Computed values

Mg5HgO6 (P4/mmm) | revTPSS | electronic DOS in a window of about ±0.4 eV centered on the Fermi energy: 0.033 states/eV per atom
LaYCu2Ge2 (P-3m1) | PET-MAD-S 1.6 (machine-learned potential) | VRH shear modulus G: 50.50 GPa | VRH Young's modulus: 125.3 GPa | elastic tensor component C11: 168.3 GPa | elastic tensor component C12: 46.19 GPa | elastic tensor component C13: 51.11 GPa | elastic tensor component C33: 105.8 GPa
MgIn2Sc3Cu6 (Immm) | PET-OMat-S (machine-learned potential) | bulk elastic modulus: 89 GPa
Rh3Si (P4/mmm) | DFT (PBEsol) | speed of sound (longitudinal, polycrystalline): 6.104 km s⁻¹ | speed of sound (shear waves, polycrystal): 3.176 km s⁻¹ | Debye characteristic temperature from elastic data: 448.6 K
GaAlO3 (R3c) | CAM-B3LYP+SOC | calculated bandgap energy: 9.15 eV [experiment: GaAlO3 (alloy, R-3c): band gap 6.45 eV (film, XPS energy-loss onset)]
Ag3AuTeSe (R3), (0001)-plane biaxial strain: +0.8% | HSE06 hybrid DFT | volume per atom: 24.7 Å³/atom
CaAu2In (P4/mmm) | DFT-LDA | E_form: -0.56 eV per atom
InSiTe3 (P-31m) | r2SCAN+D3(BJ) | volume per atom: 31.3 Å³/atom
Ge2STe (R-3m) | r2SCAN meta-GGA | density: 5.506 g cm⁻³ | mean NN distance: 2.821 Å | length of lattice vector a: 4.032 Å | lattice constant c: 39.20 Å | average of the 6 shortest interatomic distances from the Ge site: 2.847 Å
Au4AgSn3 (Pmm2), -1% uniaxial strain along [001] | PET-OMat-S (machine-learned potential) (remark: without LO-TO splitting) | top zone-centre optical mode: 165 cm^-1
La2O3 (R-3) | DFT-LDA | ΔE relative to P-3m1: 124.5 meV per atom
SnCoGe (F-43m) | SOGGA | Poisson's ratio ν_H in the Hill approximation: 0.365 | speed of sound (longitudinal, polycrystalline): 4.610 km s⁻¹ | speed of sound (shear waves, polycrystal): 2.124 km s⁻¹ | Debye characteristic temperature from elastic data: 279.0 K
VRuF6 (R-3) | MS-B86bl (remark: doubtful: it includes the strain energy of another functional's geometry) | E_form: -2.13 eV per atom
B3NP2 (Imm2) | GFN1-xTB (tight binding) | speed of sound (longitudinal, polycrystalline): 11.87 km s⁻¹ | speed of sound (shear waves, polycrystal): 7.413 km s⁻¹ | Debye characteristic temperature from elastic data: 1139 K
In3Ga (Pm-3m) | r2SCAN meta-GGA | E_form: 0.07 eV per atom
Pt6CdAg3 (Pm), (010)-plane biaxial strain: +2.25% | DFT-LDA | electronic DOS in a window of about ±0.2 eV centered on the Fermi energy: 0.665 states/eV per atom
Pb2Se3 (R-3m) | HSE06 hybrid DFT (remark: doubtful: it includes the strain energy of another functional's geometry) | E_form: -0.23 eV per atom
Ti3SiGe4 (Amm2), at the lattice parameters of Sn3SiGe4 | SevenNet-0 (machine-learned potential) (remark: without LO-TO splitting) | top zone-centre optical mode: 350 cm^-1
GeVTe3 (R-3), at the lattice parameters of GeCrTe3 | rVV10 | electronic DOS in a window of about ±0.2 eV centered on the Fermi energy: 0.781 states/eV per atom | spin polarisation near the Fermi level: 94.30 % | maximum local spin moment: 2.026 μ_B
RuCo4Al5 (P4/mmm) | r2SCAN meta-GGA | electronic DOS in a window of about ±0.2 eV centered on the Fermi energy: 0.302 states/eV per atom
ZrMo2Si6 (C222) | r2SCAN+rVV10 (remark: doubtful: the average over energy may be far from the value at the Fermi level itself, and can even change the other way) | electronic DOS in a window of about ±0.2 eV centered on the Fermi energy: 0.238 states/eV per atom
Na3H2At (I4/mmm) | r2SCAN+rVV10 | directionally averaged hole effective mass (harmonic mean): 0.981 m_e
Li2BaTe2 (I4/mmm) | MACE-MPA-0 (machine-learned potential) | volume per atom: 28.9 Å³/atom
FeB (Cmcm) | vdW-DF2 | E_form: -0.19 eV per atom [experiment: FeB (orthorhombic, Pnma): formation enthalpy -71.2 kJ/mol, or -0.369 eV/atom]